MACE-MPA-0 (machine-learned potential) gives CaVAs2O8 (C2/m) a volume of 13.5 Å³/atom.
SG4 predicts that L12 Au3Cu has a volume of 15.6 Å³/atom. Measurements on it find a volume of 15.58 Å³/atom (diffraction).
PBEsol gives Cs2AuBi (Cmcm) a volume of 42.4 Å³/atom.
EAM (force field) gives TiAuAl (#216) a volume of 20.7 Å³/atom.
rVV10 predicts that SbSe2 (#12) has a volume of 28.5 Å³/atom.
HSE06 predicts that Zr2Ni4AlSb (#12) has a volume of 15.1 Å³/atom.
SevenNet-l3i5 (machine-learned potential) predicts that Ta3V3Si2Ge (P-6) has a volume of 14.9 Å³/atom.
PBEsol predicts that ordered Sr0.25Ca0.75O3 (#5) has a volume of 12.5 Å³/atom.
LDA predicts that Rb2AsOF5 (#107) has a volume of 15.6 Å³/atom.
HSE06 predicts that In2AlAsSb2 (I-4m2) has a volume of 30.9 Å³/atom.
PET-MAD-S 1.6 (machine-learned potential) predicts that PbSn2S3 (#164) has a volume of 25.5 Å³/atom.
r2SCAN gives ordered OsSi0.25Ge0.75 (#146) a volume of 14.5 Å³/atom.
r2SCAN predicts that Sc3HfN4 (#65) has a volume of 11.4 Å³/atom.
PBEsol predicts that BaTa2S6 (#12) has a volume of 26.2 Å³/atom.
PBEsol predicts that NiAg6Zn (#123) has a volume of 15.5 Å³/atom.
HSE06 gives La6Ni4N6SbP3 (#38) a volume of 16.0 Å³/atom.
PBEsol gives GeSb2Se2Te2 (#166) a volume of 26.3 Å³/atom.
r2SCAN gives Nb2RhAu2 (Immm) a volume of 16.6 Å³/atom.
r2SCAN predicts that HfCr3C2N2 (#2) has a volume of 9.3 Å³/atom.
PBEsol gives ZrCo5NiSi6 (#35) a volume of 11.8 Å³/atom.
r2SCAN gives Cd8Te3Se4S (#156) a volume of 30.7 Å³/atom.
r2SCAN+rVV10 gives Zr2BN (#63) a volume of 12.8 Å³/atom.
PET-OMat-S (machine-learned potential) predicts that Ce2Ni2Sn (#71) has a volume of 20.6 Å³/atom.
HSE06 gives SrZrAs2O8 (#12) a volume of 15.3 Å³/atom.